When zinc orthostannate (I4$_1$/amd) (P = 9 GPa) is calculated with r2SCAN, the volume is 10.1 Å³/atom.
We ran PET-OMat-S (machine-learned potential) on In2AlNAs2 (I-4m2) (+0.5% biaxial strain in the (001) plane) and found that its volume is 22.6 Å³/atom.
We ran HSE06 on TaNbWMo (P4mm) and found that its volume is 16.6 Å³/atom.
When MgHgSi2Sb4 (I-4) is calculated with r2SCAN, the volume is 30.3 Å³/atom.
When KCsSb$_2$O$_4$ (C2) is calculated with r2SCAN, the volume is 22.7 Å³/atom.
When BiMn$_2$Se (C2/m) is calculated with PBEsol, the volume is 19.9 Å³/atom.
We ran PBEsol on AcLaLi$_4$K$_2$As$_4$ (C2/m) and found that its volume is 24.6 Å³/atom.
We ran PBEsol on rock-salt zinc(II) oxide (Fm-3m) (+0.5% uniaxial deformation along [001]) and found that its volume is 9.8 Å³/atom. Experimentally, unstrained ZnO (P63mc) has a volume of 11.80 Å³/atom (diffraction).